Simulation summary

| formula | space group | system | functional | volume [Å³ per atom] | experimental value |
|---|---|---|---|---|---|
| InGaN2 | Cm | - | PET-OMat-S (machine-learned potential) | 13.8 | - |
| trigonal Ta-Ti-Co compound Ta2TiCo9 | P-3m1, no. 164 | - | SevenNet-l3i5 (machine-learned potential) | 12.0 | - |
| SnSi4C5 | I-4 | at 3 GPa | DFT-PBEsol | 11.1 | - |
| Y2O3 | P42/mcm | - | DFT-PBEsol | 15.6 | Y2O3 (Ia-3): volume = 14.91 Å³/atom (diffraction) |
| hexagonal tin germanide SnGe | P63/mmc, no. 194 | - | DFT-r2SCAN | 24.0 | - |
| In2GaAlSe6 | P-6m2 | at 0.5 GPa | DFT-PBEsol | 24.1 | - |
| orthorhombic SiO2 | Pccn, no. 56 | biaxial ε∥ = +1.6%, (100) plane | non-SCC DFTB (tight binding) | 13.2 | unstrained SiO2 (P3221): volume = 13.03 Å³/atom (diffraction) |
| trigonal Ge5S4Se6 | P-3m1, no. 164 | biaxial ε∥ = +1.2%, (0001) plane | DFT (LDA) | 20.4 | - |
| Zn3SSeTe | Imm2 | - | DFT-PBEsol | 23.0 | - |
| rhombohedral Ti3Hf2C2N3 | R3m, no. 160 | biaxial ε∥ = +1.2%, (0001) plane | DFT-r2SCAN | 10.9 | - |
| Ta2NbWRu4 | P4mm | at 8 GPa | DFT-r2SCAN | 15.2 | - |
| tetragonal tin fluoride SnF4 | I4/mmm, no. 139 | - | PET-MAD-S 1.6+D3(BJ) (machine-learned potential) | 13.0 | volume = 13.01 Å³/atom (diffraction) |
| monoclinic GeSi3 | C2/m, no. 12 | - | GFN1-xTB (tight binding) | 22.5 | - |
| In | Pm-3m | - | DFT-PBEsol | 27.2 | In (I4/mmm): volume = 25.49 Å³/atom (diffraction) |
| In2SeS | R3m | +1.5% uniaxial strain along [0001] | PET-OMat-S+D3(BJ) (machine-learned potential) | 28.1 | - |
| monoclinic sodium cobalt oxide Na2CoO2 | C2/c, no. 15 | - | PBE+U | 13.1 | - |